Calculated properties

| formula | space group | observed | method | result |
|---|---|---|---|---|
| LiMnO2 | Pmmn | ordered moment 3.69 μB (for Mn, at 11 K, by neutron diffraction, on a powder) | r2SCAN+U | maximum local magnetic moment 3.27 μ_B; magnetisation μ$_{0M}$ 0.00 T; FM stabilisation energy against the most favourable competing order -93 meV per magnetic atom |
| BiSCl (bismuth sulfochloride) | #62 | - | DD-RSH-CAM with spin-orbit coupling | calculated DD-RSH-CAM E$_{g}$(min. direct) − E$_{g}$(fundamental) 0.14 eV |